First-principles data

r²SCAN+SOC gives rhombohedral TiNbC in R3m, No. 160 a D(E) averaged from about 0.2 eV below to about 0.2 eV above E_F of 0.702 states/eV per atom and a mean Fermi speed of 3.473 10⁵ m/s.

Experimentally, MgB2 (P6/mmm) has a plasma energy of 6.3 eV (roughly, along c, from the spectral weight below 1.7 eV, at room temperature, by ellipsometry and reflectivity, on a single crystal). Experimentally, unstrained MgB2 (P6/mmm) has a plasma energy of 6.3 eV (in the basal plane, 295 K, ellipsometry and reflectivity). DFT (PBE) gives AlB2-type MgB2 in P6/mmm (+1.6% uniaxial strain along [0001], other dimensions held) a D(E) averaged from about 0.2 eV below to about 0.2 eV above E_F of 0.236 states/eV per atom, a mean Fermi speed of 8.297 10⁵ m/s, a free-carrier plasma energy averaged over all directions of 6.956 eV, a free-carrier plasma energy in the ab plane of 7.192 eV, a ħω_p,c of 6.460 eV and a direction-averaged ρλ of 9.237 10⁻¹⁶ Ω m².

DFT (PBEsol) gives tetragonal Lu2VAsO8 in I-4m2, No. 119 a ΔE_f of -2.7 eV atom⁻¹.

PBEsol on HSE06 bands + SOC predicts that tetragonal BAlP2 in P-4m2, No. 115 (remark: doubtful) has a hole mobility parallel to c at T = 300 K of 393.3 cm²/(V s).

HSE06@PBE gives tetragonal BaAgTeF in P4/nmm, No. 129 a calculated band-gap energy of 2.6 eV.

PET-OMat-S (machine-learned potential) predicts that trigonal TiWC in P3m1, No. 156 has an isotropic shear modulus μ (Hill approximation) of 108.8 GPa, a polycrystalline Young's modulus (Hill) of 280.8 GPa, an elastic tensor component C11 of 424.6 GPa, an elastic tensor component C12 of 115.9 GPa, an elastic tensor component C13 of 134.9 GPa and an elastic tensor component C33 of 389.4 GPa.

DFT-LDA gives cubic Na3LiF4 in Pm-3m, No. 221 a calculated band-gap energy of 6.7 eV.

MACE-MPA-0 (machine-learned potential) predicts that rhombohedral NaRhO2 in R-3m, No. 166 (on the lattice of CuRhO2) (remark: without LO-TO splitting) has a highest optical phonon frequency at Γ of 739 cm⁻¹.